DFT results

compound & space group & case & theory & remark & ionization energy [eV] & observed \\
\hline
2H-ZnS(11$\bar{2}$0) & - & 5.8 Å thick film & DFT-LDA & - & 6.48 & ZnS (phase not stated): ionisation energy 7.5 eV (photothreshold) \\
Bi$_3$SbS$_6$ & - & two-dimensional (2D) nanosheet & GGA-PBEsol & doubtful & 6.14 & - \\
MoSSe & No. 8 & two-dimensional (2D) nanosheet, 1L & HSE06@PBE & doubtful & 5.48 & - \\
GeSi$_2$N$_4$(010) & No. 11 & 7.4 Å thick film & DFT-LDA & - & 6.21 & - \\
ScGeBiTe$_4$ & No. 160 & two-dimensional (2D) nanosheet, 1L & rev-vdW-DF2 & doubtful & 5.90 & - \\
TiO$_2$(001) & No. 62 & 13.5 Å thick film & r²SCAN & - & 6.91 & TiO2 (P42/mnm): ionisation energy 7.57 eV (single crystal, (001) face, UPS work function plus XPS valence-band edge) \\
In$_3$PAs$_2$(010) & No. 44 & 12.7 Å thick film & DFT-LDA & - & 5.09 & - \\
AlTaO$_4$(100) & No. 12 & 17.4 Å thick film & GGA-PBE & - & 7.66 & - \\